## SiO2 (110) (I-4), d_slab = 6.3 Å
SevenNet-0 (machine-learned potential) results
surface energy: 1.6 J/m2
experimental value: SiO2 (phase not stated): mean surface energy = 0.2577 J/m² (powder, filler surface in air, sum of dispersion and polar components, gravimetric wetting measurement)

## CoRhAl2 (110) (P4/mmm), d_slab = 6.2 Å
optB88-vdW results
net spin moment: 0.0 μB per atom

## Co2Ag2SiGe3 (Pm)
GGA-PBEsol results
density ρ: 8.121 g/cm3
⟨d_NN⟩: 2.378 angstrom
unit-cell parameter a: 5.483 angstrom
length of lattice vector b: 3.420 angstrom
unit-cell parameter c: 6.320 angstrom
lattice angle β of the conventional cell: 90.28 °

## KAlMo2O8 (P-3m1), neutral Mo self-interstitial (Mo_{i}), supercell size: 36 atoms
r²SCAN results
total spin magnetic moment of the cell: 2 Bohr magnetons
maximum local spin moment: 2.083 Bohr magnetons

## hcp Sc (10-10), d_slab = 17.2 Å
GGA-PBEsol results
calculated band gap: 0.0 eV
experimental value: bulk Sc (P63/mmc): band gap = 0 eV (a metal, no gap)

## ordered Zr0.5Ti0.5Si (P21/m)
LDA results
unit-cell parameter a: 5.112 angstrom
length of lattice vector b: 3.673 angstrom
unit-cell parameter c: 6.696 angstrom
lattice angle β of the conventional cell: 91.31 °

## Mn2CoPd (110) (P4/mmm), d_slab = 4.1 Å
GGA-PBEsol results
net spin moment: 2.3 μB per atom

## diamond cubic Si (Fd-3m), (001) surface, 6.8 Å film, hydrogen-capped
HSE06@PBE results
calculated band gap: 2.4 eV
experimental value: bulk Si (diamond cubic, Fd-3m): band gap = 1.1 eV